crystal  symmetry  system  functional  result  lab value
TiPtSe2Te2  -  Bi substituting for Te (next to 3 Ti) in a sheet, 1 in 8  PBEsol  lattice constant a 3.788 Å; height between the outermost atoms 8.581 Å; mean distance from the doped site to its 3 nearest neighbours 2.938 Å; change in area per atom 0.521 %  -
zinc blende SiGe(110)  #216  11.7 Å thick hydrogen-passivated film  PBE  electron affinity 3.5 eV  -
Sn3ZnO4  Pmm2  sheet, 1 layer  PBE+D3(BJ)  mean distance to the nearest neighbour 2.106 Å; height between the outermost atoms 2.405 Å; lattice constant a 4.057 Å; lattice constant b 7.330 Å  -
SnSi2N4  #11  B atom occupying a Si lattice site (B_Si) (site 2 of 2), 1 out of 8  r2SCAN  lattice constant a 7.897 Å; lattice constant b 3.030 Å; lattice constant c 8.044 Å; mean distance from the doped site to its 4 nearest neighbours 1.629 Å; change in volume per atom -2.143 %  -
CaIn2Si2  P4mm  -  PBE  density of states within about 0.4 eV of the Fermi level 0.181 states/eV per atom  -
monoclinic aluminum orthoniobate  -  -  PBEsol  lattice constant a 12.15 Å; lattice constant b 3.765 Å; lattice constant c 6.470 Å; density 4.333 g/cm³; mean distance to the nearest neighbour 1.861 Å; β of the conventional cell 107.8 °  a = 12.156, b = 3.735, c = 6.489 Å (X-ray powder diffraction, on the paper's own axes)
rock salt stannous telluride  -  -  PBE  calculated gap between filled and empty levels 0.053 eV  -
Al2Hf3ZrN2  #156  -  PBE  density of states within about 0.4 eV of the Fermi level 0.342 states/eV per atom  -
Ni2CoSi6  #164  neutral Si on the Ni site (Si_Ni), 36-atom supercell  PBEsol  mean outward shift of the defect site's first shell of neighbours 0.096 Å; largest shift of a host atom 0.104 Å  -
Pb3S2Se  #164  -  HSE06  calculated band gap 0.7 eV  -
defect chalcopyrite cadmium indium telluride  #82  Ga atom occupying a Cd lattice site (Ga_Cd), 1 out of 5  r2SCAN  calculated widest gap near the Fermi level 1.179 eV; calculated gap between filled and empty levels 0.000 eV  undoped CdIn2Te4 (I-4): band gap = 1.27 eV (optical absorption)
SbNbS4  P-6m2  -  PBE  density of states within about 0.4 eV of the Fermi level 0.588 states/eV per atom  -